Compound; Symmetry; Case; Theory; Remark; Result; experiment
Na4SeS5; Cm; -; DFT-LDA; -; energy of mixing from Na2S3 and Na2Se3 in the Cmc21 structure 0.442 meV/atom; -
TiMoN2; P-6m2; V_Mo⁰, 36-atom supercell; DFT (r2SCAN); -; density of states within about 0.4 eV of the Fermi level 0.414 states/eV per atom; -
NiAs-type NiBi (11-20) surface; -; thickness t = 8.2 Å; WC; -; calculated band gap 0.00 eV; bulk NiBi (B8_1, P63/mmc): band gap = 0 eV (a metal, no gap)
PbSO3; P21/m; -; optB88-vdW; -; volume 15.1 Å³ per atom; volume = 14.77 Å³/atom (diffraction)
rhombohedral Bi; R-3m; -; WC; doubtful; density of states within about 0.2 eV of the Fermi level 0.043 states/eV per atom; -
MgZnO2; P4/mmm; (110) surface, 6.3 Å film; HSE06@PBE; -; calculated band gap 3.02 eV; MgZnO2 (alloy, P63mc): band gap = 4.5 eV (film)
orthorhombic GeSe; -; freestanding sheet, number of layers: 1; MACE-MPA-0 (machine-learned potential); doubtful: it includes the strain energy of another functional's geometry; energy of formation -0.21 eV per atom; -
Ba2AgSb (110) surface; Fm-3m; thickness t = 5.9 Å; PBE+D3(BJ); -; ionization potential 2.06 eV; -
ordered In0.25Al0.75N; Cm; H_i⁰, 32-atom cell, μi = μi(pure element); PET-OMat-S+D3(BJ) (machine-learned potential); -; defect formation energy 1.15 eV; -
AlVO4; I-4m2; Pb_Al, 1 out of 5; DFT-LDA; doubtful: the moment doesn't fit the electron count, so bands are partly filled on this k-mesh; "net spin moment of the cell 0.886 μB; largest spin moment on one atom 0.189 μB"; -
BaZnF4; Cmc21; (110) surface, 4.0 Å film; PBE0@PBE; -; calculated band gap 8.09 eV; -
NaMnO2; P-1; -; DFT (PBEsol); -; "calculated widest gap near the Fermi level 1.308 eV; calculated gap between filled and empty levels 1.308 eV"; -